DFT results

Crystal & Space group & Method & Result & experiment \\
\hline
Li-Mg-Ni-Sn compound Li₄MgNiSn₂ & P4̄m2 & r²SCAN & total magnetic moment per atom 0.00 μB/atom & - \\
CsAlSi & P4/nmm & r²SCAN & total magnetic moment per atom 0.00 μB/atom & - \\
Zn₂Ru₅Se₁₀S₂ & Pca2₁ & r²SCAN & cell volume per atom 18.0 Å^3/atom & - \\
vanadium carbide (V₃C) & I4̄ & r²SCAN & cell volume per atom 10.7 Å^3/atom & - \\
sodium titanium hydride (NaTiH₅) & P4/n & GGA-PBE & cell volume per atom 8.1 Å^3/atom & - \\
Fe-Ru-Pt compound FeRuPt₆ & Pm3̄m & r²SCAN & formation energy per atom -0.13 eV atom⁻¹ & - \\
Na5Te3 & I4/m & r2SCAN+rVV10 & mass density 3.73 g cm⁻³; signed distance to the hull of all other phases (positive above) 25 meV/atom; E_coh 2.66 eV atom⁻¹ & - \\
barium strontium bismuth sulfide (BaSrBiS₄) & Cm & r2SCAN+rVV10 & cell volume per atom 27.0 Å^3/atom & - \\
MnO & P-1 & r²SCAN & formation energy per atom -1.74 eV atom⁻¹ & MnO (cubic, Fm-3m): formation enthalpy -385.1 kJ/mol (298 K) \\
LiMn5O6 & P-1 & r2SCAN+U & total magnetic moment per atom 0.00 μB/atom & - \\
lithium aluminum oxide (LiAlO₂) & C2/m & r²SCAN & cell volume per atom 7.8 Å^3/atom & LiAlO2 (P41212): volume 10.52 Å³/atom (diffraction) \\
strontium indium tungsten oxide (Sr₂InWO₆) & P2₁/c & r2SCAN+U & mass density 7.09 g cm⁻³; signed distance to the hull of all other phases (positive above) 34 meV/atom & - \\